Ti5VC5 (C2/m)
functional: r²SCAN
r2SCAN electron-phonon resistivity at 300 K in the lowest-resistivity direction: 29.14 μΩ cm

CuCd2GaSe2S2 (Cm)
functional: r2SCAN+rVV10
incompressibility: 59 GPa

La3P2Te (C2/m)
functional: r2SCAN, from the optical spectrum
ω_p,intra: 3.34 eV

Pt8Zn (I4/mmm)
functional: r²SCAN
incompressibility: 258 GPa

In3O3(BO3) (Cm)
functional: at 0 K, r2SCAN
max. clamped EO coefficient r_ij: 1.01 pm/V
clamped n³r along the optimal direction: 7.6 pm/V
largest clamped electro-optic figure of merit n³r/ε with ε along the field: 0.72 pm/V

Cu2HgSiTe2S2 (C2)
functional: r2SCAN+rVV10
lattice thermal conductivity along the most conductive direction at 300 K (BTE, r2SCAN): 1.71 W m-1 K-1

KCu4MgV3O13 (P21/m)
functional: r2SCAN+U
volume: 12.0 Å³/atom
observed: volume 12.12 Å³/atom (diffraction)

Na5Ca2 (I4/mmm)
functional: r²SCAN
E_f: 0.02 eV/atom